Formula & Symmetry & System & Theory & Remark & Result & measured \\
\hline
orthorhombic Cd2Zn3S4Se & Imm2 & (100) face, film thickness 7.9 Å & optPBE-vdW & - & electron affinity 4.24 eV & - \\
tetragonal Tl2WBr6 & I4/m & (101) face, film thickness 5.9 Å & PBEsol & - & electronic DOS in a window of about ±0.2 eV centered on the Fermi energy 1.137 states/eV per atom & - \\
orthorhombic Cs2GeAs2 & Ibam & barium incorporated on the cesium sublattice, doped with 25% barium & r²SCAN & - & a 7.597 Å; b 14.29 Å; lattice constant c 6.635 Å; average distance from the impurity site to the 10 nearest atoms 3.732 Å; relative variation of the volume per atom -3.952 % & - \\
tetragonal GeP & - & (110) face, film thickness 12.5 Å & r²SCAN & - & electronic DOS in a window of about ±0.2 eV centered on the Fermi energy 0.342 states/eV per atom & - \\
rhombohedral BaMgAgGa & R3m & (11-20) face, film thickness 4.7 Å & r²SCAN & - & vacuum work function 3.12 eV & - \\
SrRuRhP2 & I-4m2 & Zr substituting for Sr, 1 in 5 & PBEsol & - & ΔE_sub 1.92 eV & - \\
rhombohedral CrMn3S6 & R-3 & lead incorporated on the manganese sublattice (site 2 of 2), 1 in every 9 substituted & LDA & doubtful: it includes the strain energy of another functional's geometry & ΔE_sub 1.92 eV & - \\
monoclinic Si4C & C2 & bismuth incorporated on the silicon sublattice (site 4 of 5), 1 in every 32 substituted & PET-OMAD-S+D3(BJ) (machine-learned potential) & - & ΔE_sub 2.42 eV & - \\
tetragonal HfPt9Sn2 & P4/mmm & neutral platinum vacancy defect (site 3 of 4), 24-atom simulation cell & r²SCAN & - & avg. 1NN radial relaxation around the defect (+ outward, − inward) -0.023 Å; largest displacement of a host atom 0.057 Å & - \\
Pt4Ag5 & I4/mmm & neutral Ag-on-Pt antisite, 27-atom cell & PBEsol & - & electronic DOS in a window of about ±0.4 eV centered on the Fermi energy 0.598 states/eV per atom & - \\
monoclinic Bi2Sb2STe5 & P2/m & - & mBEEF & doubtful: it includes the strain energy of another functional's geometry & heat of formation -0.15 eV per atom & - \\
Ag2Ga2SSe3 & C2 & (100) surface, 10.9 Å film & r²SCAN & - & ionization potential (IP) 6.33 eV & - \\
monoclinic LaPd8Cu4 & C2/m & neutral palladium antisite on the copper site, 26-atom supercell, referenced to the pure elements & r²SCAN+SOC & doubtful: it includes the strain energy of another functional's geometry & E_form 0.33 eV & - \\
monoclinic Cu2ZnGeTe3Se & Cm & - & PBEsol & - & formation energy referenced to the I-42m phases of Cu2ZnGeTe4 and Cu2ZnGeSe4 8.707 meV atom⁻¹ & - \\
monoclinic AlNbO4 & C2/c & (110) face, film thickness 8.6 Å & HSEsol & doubtful: it includes the strain energy of another functional's geometry & surface formation energy 1.67 J/m2 & - \\
hexagonal ZrSe2 & P-6m2 & free-standing 2D crystal, layer count 3 & LDA & - & ionization potential (IP) 5.93 eV & ZrSe2 (P-3m1): ionisation energy 6.12 eV (single crystal, (001) face, photoemission) \\
tetragonal RbLiCl2 & P4/nmm & (100) face, film thickness 4.7 Å & v2-sregTM & - & ionization potential (IP) 6.72 eV & - \\
orthorhombic WMoIrRh & Pmmm & neutral iridium vacancy defect, 32-atom supercell, referenced to the pure elements & HSE06 & doubtful: it includes the strain energy of another functional's geometry & E_form 4.71 eV & - \\
Hf3N4 & Pnma & - & HSE06 & - & a 9.771 Å; b 3.238 Å; lattice constant c 10.69 Å; mass per unit volume 11.61 g cm⁻³; mean nearest-neighbour distance 2.113 Å; mean separation ⟨d⟩ between hafnium and its 6 closest neighbors 2.223 Å & Hf3N4 (cubic (c-Hf3N4), I-43d): density 13.06 g/cm³ \\
Mn3Si & R-3m & - & r²SCAN & - & a 5.137 Å; lattice constant c 6.291 Å; mass per unit volume 6.683 g cm⁻³; mean nearest-neighbour distance 2.568 Å; mean separation ⟨d⟩ between silicon and its 12 closest neighbors 2.568 Å & Mn3Si (Fm-3m): density 6.72 g/cm³ \\
YB4 & P4/mbm & - & HSE06 & - & theoretical energy band gap 0.00 eV & band gap 0 eV (tetragonal, a metal, no gap) \\
monoclinic Cd4Hg2Se5Te & Cm & - & r²SCAN & doubtful: the gap is so narrow that the bands may be inverted & directionally averaged hole effective mass (harmonic mean) 0.124 m₀ & - \\
orthorhombic TaTe5 & Cmcm & free-standing 2D crystal, 1-layer & r²SCAN+D3(BJ) & - & cleavage energy 0.33 J/m2 & - \\
V6CrGe & Pm-3 & - & r²SCAN-L & - & electronic DOS in a window of about ±0.4 eV centered on the Fermi energy 0.957 states/eV per atom & - \\